BaMgBi2O5 in Immm, orthorhombic / DFT-PBEsol / mean atomic volume 14.7 A^3/atom
TiZr2Ga2 in P4/mbm, tetragonal / DFT-r2SCAN / mean atomic volume 19.0 A^3/atom
ZrTiAg8 in C2/m, monoclinic / DFT (LDA) / mean atomic volume 16.4 A^3/atom
Ti2Co2Cu2GaAl in P-4m2, tetragonal / DFT-PBEsol / mean atomic volume 12.6 A^3/atom
InScTl2Se4 in P2/m, monoclinic / DFT-PBEsol / mean atomic volume 25.8 A^3/atom
Ruddlesden-Popper Ba2SnO4 in I4/mmm / SevenNet-0 (machine-learned potential) / mean atomic volume 17.1 A^3/atom; vs experiment: volume 16.17 Å³/atom (diffraction)
Cs4ZnAs2 in R-3m, rhombohedral / DFT-HSE06 / mean atomic volume 46.7 A^3/atom
YTaAl in P4/nmm, tetragonal / DFT-r2SCAN / mean atomic volume 22.6 A^3/atom